Calculated properties

- SnSi3C4 (Amm2), +4.5% uniaxial strain along [001]: GFN1-xTB (tight binding) computed band gap 1.47 eV
- InGaP2 (P3m1), +1.6% biaxial strain in the (0001) plane: DFT-PBE computed smallest direct gap 0.385 eV; vs experiment: unstrained InGaP2 (alloy, F-43m): band gap 1.9 eV (295 K)
- SrInSn (P63/mmc): DFT-PBEsol bulk modulus 37 GPa
- NaOH (R3m), +2.25% shear strain between [0001] and [11-20]: AM05 (remark: doubtful) hole mass (harmonic mean over directions) 1.520 m_e
- Ta3Nb3As2P4 (Cm), -2% biaxial strain in the (001) plane: PET-OMAD-S (machine-learned potential) volume 15.7 Å³/atom
- CoAl (P213), +1% uniaxial strain along [001]: EAM (force field) energy relative to the unstrained cell -0.305 meV/atom, uniaxial stress, positive in tension -1.032 GPa
- WMo3Se8 (P-6m2), +0.5% biaxial strain in the (0001) plane: PBE0@PBE computed band gap 1.94 eV
- Ni2AsSb (P-6m2): DFT-PBE computed band gap 0.00 eV
- InAl2P3 (Pmm2), +3% uniaxial strain along [010]: GFN1-xTB (tight binding) energy relative to the unstrained cell 5.235 meV/atom, uniaxial stress, positive in tension 2.440 GPa
- RuCoPtAl3 (P4mm): vdW-DF2 computed band gap 0.00 eV
- alpha-Zr (P63/mmc), at 8 GPa: DFT-r2SCAN volume 21.8 Å³/atom; vs experiment: Zr (P63/mmc) at ambient pressure: volume 23.28 Å³/atom (diffraction)
- Hf3WC4 (R-3m): DFT-PBE density of states within about 0.2 eV of the Fermi level 0.214 states/eV per atom
- VSi (Cmmm): PBE+D2 density of states within about 0.4 eV of the Fermi level 0.735 states/eV per atom
- CuAs2 (Pnnm): LDA (VWN) computed band gap 0.00 eV
- 2H-WTe2 (P63/mmc): r²SCAN+rVV10 lowest optical phonon at the zone centre (negative if imaginary) 20.65 cm⁻¹
- Hf2SnS5Se, atomically thin sheet: DFT-PBE hole mass (harmonic mean over directions) 0.290 m_e